formula  symmetry  case  theory  calculated smallest direct gap [eV]  measured
monoclinic NbLaO₄  P2₁  lattice fixed to that of YNbO₄  DFT-PBE  2.356  unstrained NbLaO4 (monoclinic fergusonite, C2/c): band gap = 4.35 eV (powder, UV-vis diffuse reflectance)